{"formula": "Ag2SrAs2", "sg": "I4/mmm, no. 139", "xc": "MACE-MPA-0 (machine-learned potential)", "formation energy per atom [eV per atom]": -0.47}
{"formula": "GaAlBN3", "sg": "Cm", "xc": "rev-vdW-DF2", "formation energy per atom [eV per atom]": -0.63}
{"formula": "ReWSe4", "sg": "P-6m2, no. 187", "xc": "PBE+D3(BJ)", "formation energy per atom [eV per atom]": -0.32}
{"formula": "Sn3In2Ag2Au3", "sg": "C2/m, no. 12", "xc": "PET-OMat-S (machine-learned potential)", "formation energy per atom [eV per atom]": -0.03}
{"formula": "Hg5S3Se2", "sg": "R3m", "xc": "PET-MAD-S 1.6+D3(BJ) (machine-learned potential)", "formation energy per atom [eV per atom]": -0.25}
{"formula": "KScHf2Se6", "sg": "Amm2", "xc": "PBE", "formation energy per atom [eV per atom]": -1.21}
{"formula": "SnAg", "sg": "P3m1, no. 156", "xc": "LDA", "formation energy per atom [eV per atom]": 0.15}
{"formula": "PbZnS2", "sg": "P4mm, no. 99", "xc": "MACE-MPA-0 (machine-learned potential)", "formation energy per atom [eV per atom]": -0.38}
{"formula": "Ca6N2PSb", "sg": "P4/mmm, no. 123", "xc": "PBE+D3(BJ)", "remark": "doubtful: it includes the strain energy of another functional's geometry", "formation energy per atom [eV per atom]": -1.18}
{"formula": "CaY2S4", "sg": "Fd-3m, no. 227", "xc": "PBEsol", "remark": "doubtful: it includes the strain energy of another functional's geometry", "formation energy per atom [eV per atom]": -2.20}
{"formula": "ordered Ga0.5In0.5As0.5Sb0.5", "sg": "P3m1, no. 156", "xc": "SevenNet-0 (machine-learned potential)", "formation energy per atom [eV per atom]": -0.18}
{"formula": "CoRh", "sg": "Cmmm, no. 65", "xc": "PET-OMat-S (machine-learned potential)", "formation energy per atom [eV per atom]": 0.23}
{"formula": "GeTi3O8", "sg": "R3m, no. 160", "xc": "PBEsol", "formation energy per atom [eV per atom]": -2.71}
{"formula": "ordered WS0.75Se1.25", "sg": "P3m1, no. 156", "xc": "SevenNet-l3i5 (machine-learned potential)", "remark": "doubtful: it includes the strain energy of another functional's geometry", "formation energy per atom [eV per atom]": -0.63}
{"formula": "HCrO2", "sg": "Pnma", "experiment": "HCrO2 (phase not stated): formation enthalpy = -1.94 eV/atom (298 K)", "xc": "PBEsol", "remark": "doubtful: it includes the strain energy of another functional's geometry", "formation energy per atom [eV per atom]": -1.66}
{"formula": "Nb2Pb4C3Ge3", "sg": "P3m1", "xc": "PBE", "formation energy per atom [eV per atom]": 0.65}
{"formula": "GeSi5C6", "sg": "P3m1, no. 156", "xc": "PET-OMat-S (machine-learned potential)", "formation energy per atom [eV per atom]": -0.15}
{"formula": "orthorhombic platinum silicide", "experiment": "formation enthalpy = -120 kJ/mol (298.15 K)", "xc": "PBE", "formation energy per atom [eV per atom]": -0.67}
{"formula": "NiLi2O2F", "sg": "C2/m, no. 12", "xc": "PBE+U", "formation energy per atom [eV per atom]": -2.08}
{"formula": "beta-silicon nitride", "case": "relaxed from P63", "experiment": "formation enthalpy = -828 kJ/mol (powder, 298.15 K, fluorine combustion calorimetry)", "xc": "PBE", "formation energy per atom [eV per atom]": -1.09}
{"formula": "Ti2CN", "sg": "P3m1", "xc": "r²SCAN", "formation energy per atom [eV per atom]": -1.54}
{"formula": "Pt5CoGeSi5", "sg": "Pm, no. 6", "xc": "PET-OMat-S (machine-learned potential)", "formation energy per atom [eV per atom]": -0.53}
{"formula": "Hg4ZnS5", "sg": "R3m", "xc": "RPBE", "remark": "doubtful: it includes the strain energy of another functional's geometry", "formation energy per atom [eV per atom]": -0.06}
{"formula": "ordered Mn3Al0.5Ga0.5C", "sg": "P4/mmm, no. 123", "xc": "PBE", "formation energy per atom [eV per atom]": -0.20}
{"formula": "CsMnGeO4", "sg": "Pna21", "xc": "PBE+U", "formation energy per atom [eV per atom]": -2.03}
{"formula": "tungsten mononitride (WN)", "sg": "P6_3/mmc, no. 194", "experiment": "WN (phase not stated): formation enthalpy = -24 kJ/mol", "xc": "PBE", "formation energy per atom [eV per atom]": -0.19}
{"formula": "InSc4Y3N8", "sg": "Pm, no. 6", "xc": "RPBE", "remark": "doubtful: it includes the strain energy of another functional's geometry", "formation energy per atom [eV per atom]": -1.34}
{"formula": "Bi2AlZnCu", "sg": "Pmmm, no. 47", "xc": "PBE+D3(BJ)", "formation energy per atom [eV per atom]": 0.33}
{"formula": "LiAsSe2", "sg": "P4/mmm", "xc": "PBEsol", "formation energy per atom [eV per atom]": -0.49}
{"formula": "ordered Ba0.5Sr0.5HfO3", "sg": "Amm2, no. 38", "xc": "r²SCAN", "remark": "doubtful: it includes the strain energy of another functional's geometry", "formation energy per atom [eV per atom]": -3.61}
{"formula": "ScYN2", "sg": "P2/m", "xc": "PET-OMAD-S (machine-learned potential)", "formation energy per atom [eV per atom]": -1.93}
{"formula": "InB7P5As3", "sg": "Cm, no. 8", "xc": "PET-OMAD-S (machine-learned potential)", "formation energy per atom [eV per atom]": -0.10}